Simulation summary

At the vdW-DF3-opt2 level, CsSnI3 (Pnma, orthorhombic) (remark: it relaxed far from the starting structure) shows an average volume per atom of 45.1 Å³ per atom. In experiments on it, the volume is 43.59 Å³/atom (300 K, diffraction).
According to BLYP, face-centered cubic Sr has a net magnetization of 0.00 μB/atom.
According to vdW-DF2, monoclinic Fe4Al13 has an E_form of -0.34 eV/atom.
According to rVV10, NbI5 (P-1) has an average volume per atom of 38.8 Å³ per atom. Experiment gives it a volume of 37.95 Å³/atom (diffraction).
At the hybrid DFT (HSE06) level, LiGdF4 (I41/a) (on the r2SCAN+D4 structure) (remark: on the structure from r²SCAN+D4, of the electrons alone, at long wavelengths) shows a refractive index n of 1.49 and a refractive index anisotropy (Δn) of 0.0343.
At the revPBE level, monoclinic CuF2 (P21/c, monoclinic) shows a spin magnetic moment μ_S on the copper atom of 0.63 μ_B. When it is measured, the ordered moment is 0.75 μB (for Cu, at 1.9 K, by neutron diffraction, on a powder).
According to HISS, LiNbO3-type LiTaO3 (at the r2SCAN geometry) has a calculated VBM–CBM gap of 6.26 eV. Experiment gives it a band gap of 4.6 eV.
According to optB86b-vdW, AlB2-type TaB2 (P6/mmm) has an E_form of -0.66 eV/atom. Measurements on it find a formation enthalpy of -0.726 eV/atom.